{"compound": "La2Fe2Al2C", "space_group": "C2/m", "system": "K substituting for La, 1 in 8", "method": "DFT (r2SCAN)", "a [Å]": 11.32, "b [Å]": 4.197, "c-axis length [Å]": 7.507, "⟨d⟩ from the doped site to its 2 NNs [Å]": 2.976, "atomic volume change ΔΩ/Ω_0 [%]": 0.343}
{"compound": "C3Nb2Ta", "space_group": "C2/m", "system": "P substitutional on C (site 1 of 2), 1 out of 18", "method": "DFT (r2SCAN)", "a [Å]": 5.523, "b [Å]": 9.578, "c-axis length [Å]": 5.530, "⟨d⟩ from the doped site to its 6 NNs [Å]": 2.425, "atomic volume change ΔΩ/Ω_0 [%]": 2.642}
{"compound": "AuLa2Rh2", "space_group": "P4/mbm", "method": "DFT (r2SCAN)", "a [Å]": 7.509, "c-axis length [Å]": 3.947, "mass per unit volume [g/cm³]": 10.15, "⟨d_NN⟩ [Å]": 2.843, "closest atom–atom distance [Å]": 2.815}
{"compound": "AlGa5P4Sb2", "space_group": "Pmm2", "system": "Se substitutional on Sb, 1 out of 8", "method": "DFT (r2SCAN)", "a [Å]": 3.999, "b [Å]": 12.11, "c-axis length [Å]": 5.639, "⟨d⟩ from the doped site to its 4 NNs [Å]": 2.557, "atomic volume change ΔΩ/Ω_0 [%]": -0.679}
{"compound": "Hf2NbSe2Te4", "space_group": "P3m1", "method": "r2SCAN+D3(BJ)", "a [Å]": 3.789, "c-axis length [Å]": 19.87}
{"compound": "CsAlCl4 (cesium tetrachloroaluminate)", "space_group": "Pnma", "system": "S substitutional on Cl (site 1 of 3), 1 out of 32", "method": "hybrid DFT (HSE06)", "a [Å]": 11.85, "b [Å]": 7.276, "c-axis length [Å]": 9.710, "average nearest-neighbor distance at the doped site [Å]": 2.226, "atomic volume change ΔΩ/Ω_0 [%]": 0.504}
{"compound": "orthorhombic antiperovskite OSiSr3", "measured": "a = 7.12, b = 10.07, c = 7.12 Å (powder X-ray diffraction, on the paper's own axes)", "method": "DFT (r2SCAN)", "a [Å]": 7.140, "b [Å]": 10.09, "c-axis length [Å]": 7.124}
{"compound": "Ga3NP2", "space_group": "Imm2", "method": "DFT (r2SCAN)", "a [Å]": 3.633, "b [Å]": 10.95, "c-axis length [Å]": 5.094}